Simulation summary

Formula & Symmetry & Case & Functional & Remark & Result & lab value \\
\hline
Li4Ca3Si2N6 & C2/m & C substituting for N (4-fold site), 1 in 12 & HISS & doubtful & computed widest band gap in the vicinity of the Fermi level 2.053 eV & - \\
MgCdSSe & P3m1, #156 & - & LDA & - & computed widest band gap in the vicinity of the Fermi level 1.401 eV; computed energy gap between occupied and unoccupied states 1.401 eV & - \\
Al2PBi & I-42d, #122 & - & HSE06 & - & computed widest band gap in the vicinity of the Fermi level 1.453 eV; computed energy gap between occupied and unoccupied states 1.453 eV & - \\
KBa2O6I & R-3, #148 & - & HSE06 & - & computed widest band gap in the vicinity of the Fermi level 4.886 eV; computed energy gap between occupied and unoccupied states 4.886 eV & - \\
MgHgSn2P4 & I-4, #82 & substitutional selenium impurity at the phosphorus site, sublattice concentration 1/16 & HSE06 & - & computed widest band gap in the vicinity of the Fermi level 1.092 eV; computed energy gap between occupied and unoccupied states 0.000 eV & - \\
Cd4S3Se & P-4m2, #115 & substitutional nitrogen impurity at the sulfur site (site 1 of 2), sublattice concentration 1/12 & HSE06 & - & computed widest band gap in the vicinity of the Fermi level 1.609 eV; computed energy gap between occupied and unoccupied states 0.000 eV & - \\
Bi2InSe4I & C2/m, #12 & neutral krypton in an interstitial position, supercell of 24 atoms & r²SCAN+D3(BJ) & - & computed widest band gap in the vicinity of the Fermi level 1.103 eV; computed energy gap between occupied and unoccupied states 1.103 eV & - \\
tetragonal SrTiO3 & I4/mcm & Lu substituting for Ti, 1 in 8 & TPSSh & - & computed widest band gap in the vicinity of the Fermi level 2.657 eV; computed energy gap between occupied and unoccupied states 0.000 eV; largest on-site spin moment 0.077 μB & undoped SrTiO3 (perovskite, I4/mcm): band gap 3.22 eV (single crystal, 8 K, photoluminescence) \\
Ge5Si3 & Amm2, #38 & substitutional lead impurity at the germanium site (site 3 of 4), sublattice concentration 1/20 & DD-PBE0 & - & computed widest band gap in the vicinity of the Fermi level 0.374 eV; computed energy gap between occupied and unoccupied states 0.374 eV & - \\
PdAg2F5 & P-1, #2 & neutral fluorine vacancy (site 3 of 3), supercell of 32 atoms & r2SCAN & doubtful & computed widest band gap in the vicinity of the Fermi level 0.253 eV; computed energy gap between occupied and unoccupied states 0.174 eV & - \\
Cs2V5O13 & I4mm & neutral O vacancy (site 3 of 4), 40-atom cell & HSE06 & doubtful & computed widest band gap in the vicinity of the Fermi level 2.043 eV & - \\
hexagonal InGaO3 & - & substitutional vanadium impurity at the gallium site, sublattice concentration 1/6 & r²SCAN0 & doubtful & computed widest band gap in the vicinity of the Fermi level 3.135 eV & undoped InGaO3 (β-Ga2O3 type, C2/m): band gap 3.3 eV (approximate) \\
Mg2Zn5STe6 & R3m, #160 & - & optPBE-vdW & - & computed widest band gap in the vicinity of the Fermi level 0.507 eV; computed energy gap between occupied and unoccupied states 0.507 eV & - \\
CsFe2S3 & C2/m & - & HSE06 & - & computed widest band gap in the vicinity of the Fermi level 2.423 eV; computed energy gap between occupied and unoccupied states 2.423 eV; largest on-site spin moment 3.194 μB & - \\
Zn2SiO4-V & - & - & PBEsol+U & - & computed widest band gap in the vicinity of the Fermi level 2.900 eV; computed energy gap between occupied and unoccupied states 2.900 eV & Zn2SiO4 (willemite, R-3): band gap 5.4 eV \\
Ga5Al2N5P2 & P1, #1 & - & HSE06 & - & computed widest band gap in the vicinity of the Fermi level 0.955 eV; computed energy gap between occupied and unoccupied states 0.955 eV & - \\